Computed values

PBEsol gives Hf₂MoWFe₈ (#156) (remark: doubtful) a mean density of states in a window of roughly ±0.4 eV centred on E_F of 1.268 states/eV per atom, a spin polarization ratio near the Fermi energy of 2.43 % and a largest atomic spin magnetic moment of 1.144 Bohr magnetons.
LDA gives CoPtGeSi (#6) a mean density of states in a window of roughly ±0.4 eV centred on E_F of 0.333 states/eV per atom.
AM05 predicts that HfZr3N4 (Pmmm) has a mean density of states in a window of roughly ±0.4 eV centred on E_F of 0.305 states/eV per atom.
TPSS predicts that a neutral Li interstitial in Li (#229) (54-atom cell) has a mean density of states in a window of roughly ±0.4 eV centred on E_F of 0.473 states/eV per atom.
rSCAN gives L12 PdNi₃ a mean density of states in a window of roughly ±0.4 eV centred on E_F of 1.321 states/eV per atom, a spin polarization ratio near the Fermi energy of -78.09 % and a largest atomic spin magnetic moment of 0.838 Bohr magnetons.
r²SCAN predicts that α-Sn (#227) has a mean density of states in a window of roughly ±0.4 eV centred on E_F of 0.053 states/eV per atom, a polycrystalline shear modulus in the Voigt-Reuss-Hill approximation of 25.39 GPa, a Hill-averaged Young's modulus of 63.77 GPa, a C11 of 67.56 GPa, a C12 of 31.54 GPa and a C44 of 31.95 GPa. In experiments on Sn (Fd-3m), the C11 is 69 GPa (inelastic neutron scattering), the C12 is 29.3 GPa (gray tin, 300 K) and the C44 is 36.2 GPa (gray tin). In experiments on Sn (I41/amd), the shear modulus is 20 GPa and the Young's modulus is 49.9 GPa (cast).
PBEsol gives CrPAs (#12) a mean density of states in a window of roughly ±0.4 eV centred on E_F of 0.367 states/eV per atom.
PBEsol predicts that substitutional B on the C site (next to 2 Hf and 4 Ta) in Hf₃Ta₂C₅ (#71) (10% B) has a mean density of states in a window of roughly ±0.4 eV centred on E_F of 0.236 states/eV per atom.
vdW-DF-cx predicts that TiMo₃S₄Te₄ (#156) has a mean density of states in a window of roughly ±0.4 eV centred on E_F of 0.379 states/eV per atom.
PBEsol gives substitutional Hf on the Nb site (next to 12 Co and 4 Nb) in TaNb₃Co₈ (#115) (1 in 6) a mean density of states in a window of roughly ±0.4 eV centred on E_F of 1.397 states/eV per atom.
PBE+D3(BJ) predicts that WVS₄ (#187) has a mean density of states in a window of roughly ±0.4 eV centred on E_F of 0.299 states/eV per atom, a spin polarization ratio near the Fermi energy of -18.92 % and a largest atomic spin magnetic moment of 0.678 Bohr magnetons.
LDA predicts that neutral antisite Sc on the Nb sublattice in ScNbB₂ (#26) (32-atom cell) has a mean density of states in a window of roughly ±0.4 eV centred on E_F of 0.553 states/eV per atom.
PBEsol gives substitutional As on the Si site (site 1 of 3) in Fe₂GeSi (#187) (1 in 9) a mean density of states in a window of roughly ±0.4 eV centred on E_F of 0.816 states/eV per atom, a spin polarization ratio near the Fermi energy of -57.75 %, a cell spin magnetic moment of 20.39 Bohr magnetons and a largest atomic spin magnetic moment of 1.201 Bohr magnetons.
rSCAN predicts that GeSi₇ (#146) has a mean density of states in a window of roughly ±0.4 eV centred on E_F of 0.077 states/eV per atom.
LDA gives rock-salt CdSe (remark: doubtful) a mean density of states in a window of roughly ±0.4 eV centred on E_F of 0.217 states/eV per atom.
PBE predicts that neutral antisite Ni on the Si sublattice (next to 3 Co and 1 Ni) in Ta₂CoNiSi₂ (#160) (24-atom cell) has a mean density of states in a window of roughly ±0.4 eV centred on E_F of 0.154 states/eV per atom.
PBEsol predicts that a neutral C-site vacancy (next to 5 Ta and 1 Zr) in ZrTa₄C₅ (#12) (30-atom cell) has a mean density of states in a window of roughly ±0.4 eV centred on E_F of 0.308 states/eV per atom.
RPBE gives substitutional Ga on the Si site (site 6 of 7) in NbSi₇C₈ (#156) (14.3% Ga) a mean density of states in a window of roughly ±0.4 eV centred on E_F of 0.155 states/eV per atom.
PBEsol gives substitutional F on the N site in Nb₂Cr₂CN (#99) (1 in 4) a mean density of states in a window of roughly ±0.4 eV centred on E_F of 0.504 states/eV per atom.
PBEsol gives TiVGe₄ (#22) a mean density of states in a window of roughly ±0.4 eV centred on E_F of 0.469 states/eV per atom.
LDA gives substitutional Ga on the Ge site in Pt₂GeSi (#31) (12.5% Ga) a mean density of states in a window of roughly ±0.4 eV centred on E_F of 0.256 states/eV per atom.
LDA predicts that TiHfCN (#160) has a mean density of states in a window of roughly ±0.4 eV centred on E_F of 0.300 states/eV per atom.
PBE predicts that a neutral Mo vacancy in W3Mo2N5 (P-6m2) (40-atom cell) has a mean density of states in a window of roughly ±0.4 eV centred on E_F of 0.479 states/eV per atom.
r²SCAN gives φ-AgIn2 (I4/mcm) (remark: doubtful) a mean density of states in a window of roughly ±0.4 eV centred on E_F of 0.379 states/eV per atom.